At the r2SCAN level, LiBa2Ag3Bi4 (P-4m2) shows a magnetic moment of 0.00 μB/atom.

At the r2SCAN level, CuAl2-type Sn₂Fe shows a maximum magnetic moment on an individual atom of 2.51 Bohr magnetons, a magnetisation μ0M of 0.00 T, a magnitude of the spin polarization at the Fermi level of 0.00 % and an energy of the lowest non-ferromagnetic order relative to the ferromagnetic state of -63 meV per magnetic atom. Measurements on it find an ordered moment of 1.7 μB (for Fe, at 5 K).

According to r2SCAN+rVV10, Hf₂Sc₃Sb₃ (P6₃/mcm, hexagonal) has a second-highest principal plasma energy divided by the highest of 0.66, a solar absorptance of a flat surface of 49 %, a visible light transmission (VLT) at 10 nm film thickness of 35 %, a localized surface plasmon resonance quality factor −ε1/ε2 at 633 nm of 0.00, a R(633 nm) of 43 % and a reflectivity difference ΔR between polarisations at λ = 633 nm of 1 points.

According to r2SCAN, hexagonal CdS has a formation enthalpy of -0.81 eV per atom. In the lab, CdS (P63mc) shows a formation enthalpy of -34.6 kcal/mol, or -0.75 eV/atom (291 K).

At the a thermal average over PBEsol's bands (fitted to HSE06's) level, spinel In₂CdO₄ shows a HSE06 conductivity effective mass of electrons of 0.233 m_e.

According to r2SCAN, Pd2InGa (P63/mmc) has a magnetic moment of 0.00 μB/atom.

At the r2SCAN level, NiFe₃P₂ (Pmc2₁, orthorhombic) shows a G-modulus of 98 GPa and a modulus of elasticity in tension of 256 GPa.

According to HSE06, Sn₂SrP₂ (R3̄m, rhombohedral) has a calculated lowest direct bandgap of 0.23 eV, a calculated density of 4.93 g/cc and a signed distance to the hull of all other phases (positive above) of 0 meV/atom.

At the r2SCAN, with independent particles level, HgNa₃F₆ (R3, rhombohedral) shows an imaginary refractive index k of the film at 248 nm of 0.04 and a film RI at 248 nm of 1.46.

According to r2SCAN, Al₃MgLa₂ (R3̄m, rhombohedral) has a magnetic moment of 0.00 μB/atom.

According to r2SCAN, chalcopyrite AgGaSe2 (I-42d) has a magnetic moment of 0.00 μB/atom.

According to r2SCAN+rVV10, the (110) surface of Sn₂ZnBeAs₄ (I4̄, tetragonal) has a surface energy γ of 0.88 J m⁻².

According to HSE06, CaB₂C₂ (I4/mcm, tetragonal) has a calculated lowest direct bandgap of 1.66 eV, a calculated density of 2.70 g/cc and a signed distance to the hull of all other phases (positive above) of -61 meV/atom.

At the r2SCAN level, MnNa₂Cl₄ (Pbam, orthorhombic) shows a calculated density of 2.56 g/cc, a signed distance to the hull of all other phases (positive above) of 7 meV/atom and an E_coh of 3.40 eV per atom. Experiment gives it a density of 2.54 g/cm³ (Sr2PbO4 type, single crystal, X-ray density).

According to r2SCAN, the (011̄2) surface of Ti₂ZrN₂ (P3̄m1, trigonal) has a surface energy γ of 1.58 J m⁻².

According to r2SCAN, the (10-11) surface of Chevrel phase LiMo6Se8 (R-3) has a surface energy γ of 0.28 J m⁻².

According to r2SCAN, ordered ZnGe₀.₅Si₀.₅As₂ (I4̄, tetragonal) has a calculated density of 5.01 g/cc, a signed distance to the hull of all other phases (positive above) of 0 meV/atom and an E_coh of 3.13 eV per atom.

According to r2SCAN+rVV10, the (001) surface of Bi₂Sn₂Cs (I4/mmm, tetragonal) has a surface energy γ of 0.26 J m⁻².

At the r2SCAN+rVV10 level, the (111) surface of Ag₂TeI₄ (I4/m, tetragonal) shows a surface energy γ of 0.25 J m⁻².

According to HSE06, Ga₂BaSe₄ (Cccm, orthorhombic) has a calculated band gap of 2.81 eV.

According to r2SCAN+rVV10, BeZnTe₂ (I4̄2d, tetragonal) has a calculated density of 5.46 g/cc, a signed distance to the hull of all other phases (positive above) of 6 meV/atom and an E_coh of 3.14 eV per atom.

At the r2SCAN level, GaHf₂ (I4/mcm, tetragonal) shows an average volume per atom of 19.6 Å^3/atom. In experiments on it, the volume is 19.74 Å³/atom (diffraction).

At the r2SCAN+rVV10 level, BiYTe₃ (R3m, rhombohedral) shows a lattice thermal conductivity along the most conductive direction at 300 K (BTE, r2SCAN) of 2.87 W m-1 K-1.

At the r2SCAN level, MgLaGeSi (I4₁/amd, tetragonal) shows a second-highest principal plasma energy divided by the highest of 1, a solar absorptance of a flat surface of 46 %, a visible light transmission (VLT) at 10 nm film thickness of 23 %, a localized surface plasmon resonance quality factor −ε1/ε2 at 633 nm of 0.00, a R(633 nm) of 50 % and a reflectivity difference ΔR between polarisations at λ = 633 nm of 9 points.